Calculated properties

## h-GaTe
HLE17 results
DOS within ~0.4 eV of E$_{F}$: 0.013 states/eV per atom

## (100)-oriented Ti$_{3}$Au$_{4}$ surface (space group I4/mmm), thickness t = 5.0 Å
r2SCAN results
remark: doubtful
magnetization M: 0.51 μB per atom

## (110)-oriented MgZrN$_{2}$ surface (space group I4$_{1}$/amd), thickness t = 11.0 Å
HISS results
remark: doubtful: it includes the strain energy of another functional's geometry
specific surface energy: 2.97 J/m2

## LiSnAs (space group R$\bar{3}$m)
PBEsol results
unit cell dimension a: 4.201 Å
c lattice constant: 25.61 Å
theoretical density: 5.105 g/cm³
mean NN distance: 2.671 Å
shortest nearest-neighbor distance: 2.608 Å

## SnGe$_{5}$ (space group P2$_{1}$)
LDA results
calculated energy gap between occupied and unoccupied states: 0.157 eV

## PbMn$_{2}$Br$_{6}$ (space group C2/m), sheet, 1L
HISS results
remark: doubtful
hole effective mass (harmonic mean over directions): 1.794 mₑ

## RuCu$_{2}$Al$_{6}$ (space group P$\bar{3}$m1), Zn replacing Cu, 1/8 substitution
PBEsol results
DOS within ~0.4 eV of E$_{F}$: 0.375 states/eV per atom

## TiCo2Al5 (space group I4/mmm)
r2SCAN results
unit cell dimension a: 3.881 Å
c lattice constant: 14.36 Å

## Dy1 Ir2 Si2 (space group #139)
r²SCAN+SOC results
DOS within ~0.2 eV of E$_{F}$: 0.482 states/eV per atom
largest single-site spin moment (m$_{max}$): 4.560 Bohr magnetons
largest magnitude of the atomic orbital moment μ$_{L}$: 0.811 Bohr magnetons
observed: ordered moment = 10 μB (for Dy, neutron diffraction and Mössbauer study)

## (110)-oriented AgHS surface (space group Ama2), thickness t = 8.6 Å
r2SCAN results
VBM depth below vacuum: 5.60 eV

## Rb2CaZn2Se3S (space group Cm)
LDA results
hole effective mass (harmonic mean over directions): 0.665 mₑ
ΔE$_{mix}$ vs. C2/m Rb$_{2}$CaZn$_{2}$Se$_{4}$ and C2/m Rb$_{2}$CaZn$_{2}$S$_{4}$: 9.486 meV atom⁻¹

## BaHfAsPO$_{8}$ (space group Cm)
HSE06 results
calculated E$_{gap}$: 6.51 eV

## Zr2AgS4 (space group I41/amd), Sc substituting for Zr, 1 in 8
r2SCAN results
DOS within ~0.4 eV of E$_{F}$: 0.353 states/eV per atom

## Ir$_{4}$Mg$_{3}$Si (space group Fmmm)
r²SCAN+SOC results
DOS within ~0.4 eV of E$_{F}$: 0.405 states/eV per atom

## GaAl$_{2}$N$_{3}$, (010) film, roughly 14 Å in thickness, a {110} face of the cubic parent, outermost aluminum substituted with boron
PBEsol results
VBM depth below vacuum: 5.82 eV

## NbPt$_{6}$Sn (space group P4/mmm), neutral Pt vacancy (next to 4 Nb and 8 Pt), supercell of 32 atoms
BEEF-vdW results
DOS within ~0.4 eV of E$_{F}$: 0.586 states/eV per atom